{"formula": "C", "sg": "Fd-3m", "case": "Cu on C's site, net spin 2 μB at charge -1 and 1 μB at charge -2", "xc": "r²SCAN + one-dimensional multiphonon theory with HSE06 coupling", "remark": "the carrier changes its orbital on the way; from an extrapolated curve; other routes probably dominate; such values missed their lab check badly, and real capture can be far faster", "direct multiphonon capture cross-section at 300 K (electron capture at charge -1) [cm²]": 7.7e-24}
{"formula": "TiN(111), with a full layer of O in the places of the next N, and H on one O in three", "case": "Cl atom (bonded to Hf; accepting an H bond from O; one of 4 alike) of intact adsorbed HfCl4, coverage 1.08 per nm²", "xc": "r²SCAN ΔSCF on r²SCAN+rVV10 geometries", "remark": "not checked against measurements; an idealized termination", "core-level Cl 2p3/2 binding-energy shift (relative to Cl bonded to Hf in gaseous HfCl4, after adding the adsorbate-free surface's work function) [eV]": -3.95, "initial-state part of the Cl 2p3/2 shift (relative to Cl bonded to Hf in gaseous HfCl4, after adding the adsorbate-free surface's work function) [eV]": -2.39, "final-state (screening) part of the Cl 2p3/2 shift (relative to Cl bonded to Hf in gaseous HfCl4, after adding the adsorbate-free surface's work function) [eV]": -1.56}
{"formula": "H-covered Ge(001)-2×1, with its top layer of Si", "case": "band of the antisymmetric stretch of H bonded to two Si (one mode per cell) at the reacting site after the step H* + H* → H2(g) (with both atoms from the first of two neighbouring top atoms that aren't dimerised (SiH-H and SiH-H); each site atom also has an outer H), slab model with a cell area of 2.6 nm²", "xc": "rev-vdW-DF2", "remark": "the product may have lower forms", "harmonic wavenumber [cm-1]": 1554}
{"formula": "diamond cubic elemental silicon", "sg": "Fd-3m", "case": "interstitial Fe complexed with a B substitutional (Fe(i)–B(Si)), charge 0, spin 3/2, about C3v symmetry, nucleus: Si with 1 B at 2.13 Å, 3 Si at 2.37 to 2.47 Å and 1 Fe at 2.56 Å, 2.56 Å from the atom with the most spin, mean of 3 alike", "xc": "HSE06 hybrid DFT", "net spin on the atom (in its Voronoi cell) [electrons]": 0.005, "net s spin on the atom (in its PAW sphere) [electrons]": 0.001, "net p spin on the atom (in its PAW sphere) [electrons]": 0.001, "net d spin on the atom (in its PAW sphere) [electrons]": 0.001}
{"formula": "reaction Al(acac)(CH3)2* → Al(acac)(CH3)* + CH3* on Rh(111)", "case": "acac: acetylacetonate", "xc": "r²SCAN+rVV10//rev-vdW-DF2", "remark": "the same calculation in rev-vdW-DF2 missed its lab check; the slab's lower magnetic state isn't used", "energy of the transition state relative to the gas-phase reactant [eV]": -2.79}
{"formula": "attack of OH⁻ in water that cleaves the Si–N bond at the Si(OH)-NH corner of a Si4(NH)6 cage (a model of silicon nitride with the other corners H-capped)", "case": "3 additional explicit water molecules, 1 M etchant, associative mechanism", "xc": "ωB97M-V/C-PCM//B3LYP-D4", "remark": "this method missed its lab check; the change with temperature is unreliable; ωB97M-V's Si-N barriers are far below those from measured etch rates", "log10 of the Eyring rate per bond in s⁻¹ (80 °C, 1 mol/L of etchant)": 3.0}
{"formula": "zinc blende aluminium arsenide", "case": "Li-for-Al substitution (LiAl)", "xc": "r2SCAN meta-GGA", "unpaired electrons (charge -1)": 1, "unpaired electrons (charge -2)": 0.0}
{"formula": "clean (001)-oriented C54 TiSi2 surface", "case": "Cl atom (bonded to Ti and Si of the surface) of reacted Si2Cl6 (split into Cl2Si2 (on Si and Ti), 3 × Cl (on Ti) and Cl (on Si and Ti)), surface concentration Γ = 0.64 nm⁻²", "xc": "r²SCAN ΔSCF on r²SCAN+rVV10 geometries", "remark": "its lab check passed, but had no case like this; the thin slab distorts; the surface is metastable, as it has a lower form; other products may be lower", "core-level Cl 2p3/2 binding energy (from the Fermi level, calibrated to one measured line) [eV]": 198.32}
{"formula": "isolated neutral S–Ir diatomic system", "case": "lowest potential curve found, separated-atom asymptote set to zero", "xc": "scalar-relativistic PBE0", "remark": "not checked against measurements; lacks spin-orbit coupling, which matters here", "interaction energy (1.6 Å apart) [eV]": 1.162, "interaction energy (1.8 Å apart) [eV]": -3.105, "interaction energy (2 Å apart) [eV]": -4.428}
{"formula": "NiAl (nickel monoaluminide)", "sg": "Pm-3m", "case": "(4 4 -1) facet, vicinal of (110), no reconstruction, 2nd-lowest-energy step termination at mid-range μ in PBEsol, lowest CN = 7 (Ni), Al step excess of −0.5 atoms per period over bulk and terrace contributions", "xc": "r²SCAN+rVV10 on rescaled PBEsol geometries", "remark": "not checked against measurements", "work function [eV]": 4.78}
{"formula": "uncovered Si0.75Ge0.25(001) growth surface with 2×1 surface symmetry", "case": "reaction SiH2Cl2(g) → SiHCl2* + H* (dissociative adsorption) at the two atoms of one dimer (bare Si and bare Si), 2.41 nm² simulation cell", "xc": "transition-state theory on RPBE//r²SCAN+rVV10", "remark": "r2SCAN+rVV10 missed its lab check on barriers; one random arrangement of the alloy", "log10 of the rate of crossing the barrier in s⁻¹ (from the gas at 1 Torr, per free site, 400 °C)": -2.1, "log10 of the rate of crossing the barrier in s⁻¹ (from the gas at 1 Torr, per free site, 600 °C)": -1.3, "log10 of the rate of crossing the barrier in s⁻¹ (from the gas at 1 Torr, per free site, 800 °C)": -0.7, "log10 of the rate of crossing the barrier in s⁻¹ (from the gas at 1 Torr, per free site, 1000 °C)": -0.3}
{"formula": "an isolated pair of neutral He and Li atoms", "case": "lowest electronic state found, relative to the separate atoms", "xc": "scalar-relativistic CCSD(T)", "remark": "not checked against measurements", "interaction energy (2 Å apart) [eV]": 0.255, "interaction energy (2.2 Å apart) [eV]": 0.205, "interaction energy (2.4 Å apart) [eV]": 0.162, "interaction energy (2.6 Å apart) [eV]": 0.124, "interaction energy (2.8 Å apart) [eV]": 0.092, "interaction energy (3 Å apart) [eV]": 0.067}
{"formula": "monoclinic HfO2", "sg": "P21/c", "case": "interstitial Ta, net spin 0 μB at charge +5 and 1 μB at charge +4", "xc": "r2SCAN meta-GGA", "remark": "the same atoms are lower as another defect; an unsure charge correction; the host also self-traps holes; such barriers missed their lab check, and real ones can be far lower", "classical capture barrier from the configuration-coordinate curves (hole capture at charge +4) [eV]": 0.12, "Marcus capture barrier (hole capture at charge +4) [eV]": 0.11}
{"formula": "amorphous In-Ga-Zn-O (In:Ga:Zn = 2:1:1)", "case": "O atom (bonded to 3 In and 1 Zn; 3.96 Å from the defect) at interstitial H (charge +1; as a hydroxyl; nearest metals Zn at 2.3 Å, Zn at 2.3 Å, In at 2.6 Å, Ga at 2.8 Å and In at 3.0 Å)", "xc": "r2SCAN meta-GGA", "remark": "such values missed their lab check; a learned potential made the glass", "quadrupole coupling C_Q of ¹⁷O [MHz]": -2.94, "field-gradient asymmetry η": 0.48}
{"formula": "amorphous In-Ga-Zn-O (In:Ga:Zn = 4:2:3)", "case": "O atom (bonded to 2 In, 1 Ga and 1 Zn; 3.15 Å from the defect) at interstitial H (charge -1; as a hydroxyl; nearest metals In at 2.3 Å, Zn at 2.5 Å, In at 2.6 Å, Zn at 2.8 Å and In at 2.9 Å)", "xc": "LAK on r²SCAN geometries", "remark": "such values missed their lab check; a learned potential made the glass; metals trap two of the electrons, and in HSE06 such forms are almost never as stable as charge +1; includes a lasting rearrangement of the glass", "quadrupole coupling C_Q of ¹⁷O [MHz]": 2.17}
{"formula": "β-Si3N4(0001) slab capped with 6.0 OH/nm² and 6.0 NH/nm²", "case": "etch step (*N)2(*NH)SiF + HF(g) → (*N)2SiF2···*NH2 (HF adding across the Si-N back bond (to *NH)), lateral cell size: 1.50 nm²", "xc": "HSE06-D3(BJ)//r²SCAN+rVV10 with a ωB97M-V cluster correction", "remark": "r2SCAN+rVV10 missed its lab check on barriers; the surface is metastable, as it has a lower form", "activation barrier (from the adsorbed state) [eV]": 1.20, "transition-state energy (relative to the separated reactants) [eV]": 0.82, "reverse barrier [eV]": 0.44}
{"formula": "amorphous In-Ga-Zn oxide (In:Ga:Zn = 3:2:1)", "case": "O atom (bonded to 1 In, 1 Ga and 1 Zn; 3.27 Å from the defect) at interstitial H (charge -1; as a hydroxyl; nearest metals Zn at 2.5 Å, Ga at 2.5 Å, In at 2.7 Å, In at 2.8 Å and Ga at 3.0 Å)", "xc": "r2SCAN meta-GGA", "remark": "not checked against measurements; a learned potential made the glass; metals trap two of the electrons, and in HSE06 such forms are almost never as stable as charge +1; without the cell's charged background, about 0.2 eV higher per unit of positive charge; with the core hole its sign may differ", "initial-state O 1s binding-energy shift (relative to its element's mean in the defect-free film) [eV]": -0.44, "initial-state O 1s binding-energy shift (relative to the same atom without the defect) [eV]": -0.49}
{"formula": "the gas-phase dissociative ionization e⁻ + Bi(SH)2 → Bi(SH)⁺ + SH + 2 e⁻", "xc": "ωB97M-V//ωB97X-D3(BJ)", "remark": "not checked against measurements", "thermochemical threshold energy at 0 K [eV]": 9.76}
{"formula": "clean Pt(111)", "case": "adsorbed product of the step MoO2Cl* → MoO2* + Cl* (earlier: MoO2Cl2 dissociates at its bond to Cl), surface concentration Γ = 0.94 nm⁻²", "xc": "r²SCAN on r²SCAN+rVV10 geometries", "remark": "the program warned about the relaxation's electronic state; the product may have lower forms", "work function with the adsorbate [eV]": 6.08}
{"formula": "interstitial O in amorphous Ga2O3", "case": "at a site where it rests at charge 0 as a peroxide ion, with O bonded to Ga at 1.92 Å, Ga at 2.08 Å, and O bonded to Ga at 1.89 Å, Ga at 2.10 Å, Fermi level at the conduction band minimum, against ½O2", "xc": "r2SCAN meta-GGA", "remark": "a learned potential made the glass; not checked against measurements, and a related check on crystals missed; a single hole may be bound too weakly; one site in one model", "formation energy (charge -1) [eV]": -0.20}
{"formula": "LiPtGa2", "sg": "Fm-3m", "xc": "DFT (PBEsol)", "lattice constant a [Å]": 6.086, "experiment": "a = 6.055 Å (diffraction)"}
{"formula": "H2 adsorbed on Ru(10-15) with an O precoverage of 8.9 nm⁻²", "case": "periodic surface cell of 1.35 square nanometres", "xc": "rev-vdW-DF2", "remark": "the search may have missed a lower arrangement of the layer", "shortest bond from adsorbate H to surface Ru [Å]": 1.88, "H-H bond length within the adsorbate [Å]": 0.82}
{"formula": "layered hexagonal (held flat) Al0.75Sc0.25N with Be on 12.5% of the cation sites and compensating vacancies on 4.17% of the N sites", "case": "stress-free, one quasi-random Al30Sc12Be6N46 cell", "xc": "r²SCAN+rVV10", "mean Bader charge of Al [e]": 2.51, "mean Bader charge of Be [e]": 1.73, "mean Bader charge of Sc [e]": 1.87, "mean Bader charge of N [e]": -2.35}
{"formula": "AuCd3", "sg": "P63cm", "case": "cell and coordinates from the r²SCAN meta-GGA", "xc": "HSE06 hybrid DFT", "mean Fermi velocity [×10⁵ m/s]": 13.7}
{"formula": "F_O in amorphous In-Ga-Zn-O (In:Ga:Zn = 1:4:1)", "case": "O site, originally CN = 3 with r(O–Ga) = 1.83, 1.92, 2.15 Å", "xc": "HSE06 (relaxed in HSE06)", "remark": "a learned potential made the glass; not checked against measurements; one site in one model", "reaction energy of filling the O vacancy (negative if favourable) (from ½F2, charge 0 when empty and +1 when filled, Fermi level at the conduction band minimum) [eV]": -3.99, "reaction energy of filling the O vacancy (negative if favourable) (from ½F2, charge +2 when empty and +1 when filled, Fermi level at the conduction band minimum) [eV]": -4.35}
{"formula": "clean Si(001)-2×1 with a single C atom at the nearest non-bonded equivalent surface site", "case": "reaction GeH4(g) → GeH3* + H* (dissociative adsorption) at the two atoms of one dimer (bare Si and bare Si), 2.36 nm² simulation cell", "xc": "transition-state theory on HSE06-D3(BJ)//r²SCAN+rVV10", "remark": "r2SCAN+rVV10 missed its lab check on barriers", "log10 of the rate of crossing the barrier in s⁻¹ (from the gas at 1 Torr, per free site, 400 °C)": 4.1, "log10 of the rate of crossing the barrier in s⁻¹ (from the gas at 1 Torr, per free site, 600 °C)": 3.8, "log10 of the rate of crossing the barrier in s⁻¹ (from the gas at 1 Torr, per free site, 800 °C)": 3.7, "log10 of the rate of crossing the barrier in s⁻¹ (from the gas at 1 Torr, per free site, 1000 °C)": 3.7, "log10 of the rate constant of crossing the barrier in s⁻¹ (from the adsorbed state, 400 °C)": 10.2, "log10 of the rate constant of crossing the barrier in s⁻¹ (from the adsorbed state, 600 °C)": 10.6}
{"formula": "amorphous SiBCN with 8% H (modelled as Si28B24N54C8H10)", "case": "reaction B-C + H2 → B-H + H-C of one molecule with one B-C bond, at one 1.57 Å bond picked as typical, with the attacked B bonded to 2 N and 1 C, and the leaving C to 2 B and 2 Si at angles of 108°, 113° and 114° to the bond", "xc": "PBE0-D3(BJ) on r²SCAN+rVV10 geometries", "remark": "the same calculation in r2SCAN+rVV10 missed its lab check on reaction energies; the glass is a bond-switching model; this glass's gap and easiest reactions may be those of defects", "reaction energy (from the free gas and the empty glass, negative if favourable) [eV]": -0.12}
{"formula": "ligand-exchange pathway from IrCl(CO)3 + Zn(C2H5)2 to Ir(C2H5)(CO)3 + Zn(C2H5)Cl in the gas phase", "xc": "CCSD(T)//ωB97X-D3(BJ)", "remark": "not checked against measurements", "reaction enthalpy at 298 K [kJ/mol]": -47.8}
{"formula": "amorphous In-Zn oxide (In:Zn = 1:3)", "case": "O atom (bonded to 2 In and 2 Zn; 3.82 Å from the defect) at interstitial H (charge -1; as a hydroxyl; nearest metals Zn at 2.3 Å, Zn at 2.4 Å, In at 2.7 Å, Zn at 2.7 Å and Zn at 2.8 Å)", "xc": "r2SCAN meta-GGA", "remark": "such values missed their lab check; a learned potential made the glass; it may ionize in a larger cell; metals trap two of the electrons, and in HSE06 such forms are almost never as stable as charge +1; the sign means little, as η is near 1", "quadrupole coupling C_Q of ¹⁷O [MHz]": -1.80, "field-gradient asymmetry η": 0.91}
{"formula": "gaseous GeF(NH2)2", "case": "name: diamidofluorogermanium", "xc": "ωB97X-D3(BJ)", "Ge-F distance [Å]": 1.763, "Ge-N distance (center to ligand) [Å]": 1.832, "smallest F-Ge-N angle [degrees]": 102, "largest F-Ge-N angle [degrees]": 112, "N-Ge-N angle [degrees]": 105}
{"formula": "isolated neutral B–Ar diatomic system", "case": "head-on approach along the lowest potential curve found, at the stated c.m. energy", "xc": "scalar-relativistic CCSD(T)", "remark": "not checked against measurements", "distance of closest approach (at 1000 eV) [Å]": 0.2955, "distance of closest approach (at 3000 eV) [Å]": 0.1671}
{"formula": "H2S on an initially clean (110) surface of GaAs", "case": "not dissociated, surface concentration 0.74E14 cm-2", "xc": "rev-vdW-DF2//r²SCAN+rVV10", "remark": "the same calculation in r2SCAN+rVV10 missed its lab check", "adsorption energy (negative if bound) [eV]": -0.74}